Simulation summary

At the HSE06 level, trigonal RbZnSbCl₆ in P312 shows a density ρ of 2.805 g cm⁻³, an average distance from each atom to its closest neighbor of 2.602 angstrom, a lattice constant a of 6.727 angstrom, a unit-cell parameter c of 7.333 angstrom and a mean Zn-site bond distance (CN = 6) of 2.488 angstrom.
According to HSE06, cubic Zr₃InN in Pm3̄m (remark: without LO-TO splitting) has a highest Γ-point phonon frequency of 486 1/cm.
At the PBEsol level, zinc-blende cadmium selenide in F4̄3m shows an atomic volume of 28 A^3/atom. Experimentally, CdSe (P63mc) has a volume of 28.05 Å³/atom (diffraction).
According to r2SCAN, tetragonal Mg₂LaZn₂ in I4/mmm ((110)-plane biaxial strain: -1%) has a lattice constant a of 4.366 angstrom, a unit-cell parameter c of 11.90 angstrom, a density ρ of 4.659 g cm⁻³, an average distance from each atom to its closest neighbor of 2.768 angstrom, a shortest Mg–X distance (X in the first shell) of 2.789 angstrom and a maximum first-shell bond length around magnesium of 3.115 angstrom.